Formula; Space group; System; Functional; Remark; Result; observed
Hf5ZrAlAs2; Amm2; -; DFT-PBEsol; -; "electronic DOS in a window of about ±0.4 eV centered on the Fermi energy 0.406 states/eV per atom; Hill shear modulus 71.37 GPa; VRH-averaged elastic modulus E 182.1 GPa; highest Γ-point phonon frequency of the simulation cell 438.8 cm^-1; mixing enthalpy with respect to P-62m Zr6AlAs2 and P-62m Hf6AlAs2 13.62 meV per atom; Voigt-Reuss-Hill Poisson ratio ν_VRH 0.276"; -
Pb3SnS4; R-3m; neutral native Sn interstitial (Sn_i), 32-site supercell, all Δμ = 0 relative to the elemental phases; mBEEF; doubtful: it includes the strain energy of another functional's geometry; formation enthalpy 3.00 eV; -
Ga8Al4AsPSb10; Cm; -; DFT-PBEsol; -; average volume per atom 27.6 Å^3/atom; -
BaAuAl2Ge; I4mm; neutral antisite Al on the Au sublattice (Al_Au), 25-atom supercell; MVS; -; electronic DOS in a window of about ±0.4 eV centered on the Fermi energy 0.253 states/eV per atom; -
Mg2Zn3S4Se; Imm2; -; DFT-r2SCAN; doubtful; harmonic mean of the directional hole effective masses 0.565 m_0; -
In3Al2P4Sb; R3m; -; DFT-HSE06; -; calculated direct band gap 1.081 eV; -
(11-20) Zn4S3Te surface; R3m; 5.9 Å thick layer; r²SCAN+D3(BJ)-ATM; -; ionization potential (IP) 5.87 eV; -
Sr6IrRh; Amm2; neutral Sr vacancy (V_Sr) (site 1 of 4), 24-site supercell, all Δμ = 0 relative to the elemental phases; DFT-r2SCAN; -; formation enthalpy 1.86 eV; -
PtCu3; P63/mmc; (0001) surface, 10.6 Å film; DFT-PBEsol; -; E_surf 1.70 J/m2; -
(010) CdHg4ZnS6 surface; Cm; 12.2 Å thick layer; DFT-r2SCAN; -; E_surf 0.25 J/m2; -
Ag3PS4; Pmn21; -; DSH; -; "calculated largest eigenvalue gap in the neighborhood of the Fermi level 2.675 eV; calculated E_gap (HOMO-LUMO) 2.675 eV"; band gap = 2.43 eV (powder, diffuse reflectance)
(110) CaLa5 surface; P4/mmm; 7.7 Å thick layer; HSEsol; -; calculated bandgap 0.00 eV; -
(001) rock-salt NpN surface; -; 19.2 Å thick layer; DFT (LDA); -; "electronic DOS in a window of about ±0.2 eV centered on the Fermi energy 2.313 states/eV per atom; spin polarization P close to the Fermi level 75.77 %"; -
In3AlPSb3; R3m; Bi substituting for Sb (next to 1 Al and 3 In), 16.7% Bi; r²SCAN+rVV10; -; electronic DOS in a window of about ±0.4 eV centered on the Fermi energy 0.043 states/eV per atom; -
Hf2ZnIn; P4/mmm; -; PET-OMAD-S (machine-learned potential); -; min. optical phonon freq. at Γ (imag. as negative) 81.95 cm^-1; -
Hf3ZrNi4Ga2Sb2; C2; -; DFT-PBEsol; -; "harmonic mean of the directional hole effective masses 0.634 m_0; mixing enthalpy with respect to I-42d Zr2Ni2GaSb and I-42d Hf2Ni2GaSb 0.250 meV per atom"; -